DFT results

At the DFT (r2SCAN) level, a (10-11)-oriented α-Zr surface (14.8 Å thick film) shows a theoretical band-gap energy of 0.0 eV. In the lab, bulk Zr (P63/mmc) shows a band gap of 0 eV (a metal, no gap).
At the PBE0@PBE level, a (101)-oriented tetragonal InNaTe2 surface [I4/mcm] (8.1 Å thick film) shows a theoretical minimum direct band gap of 2.534 eV.